First-principles data

crystal, space group, case, theory, volume per atom [Å3/atom], lab value
Mg2Co3Cu3C2, P-4m2, at 7.5 GPa, PET-OMat-S (machine-learned potential), 11.0, -
W3NbS8, P-6m2, -1.5% biaxial strain in the (0001) plane, PBE+D3(BJ), 17.2, -
In5Ga3Se5S3, Pm, -, PBE+D3(BJ), 26.4, -
maldonite (Au2Bi), -, at 1.5 GPa, PET-OMAD-S (machine-learned potential), 20.6, Au2Bi (Fd-3m) at ambient pressure: volume 20.87 Å³/atom (diffraction)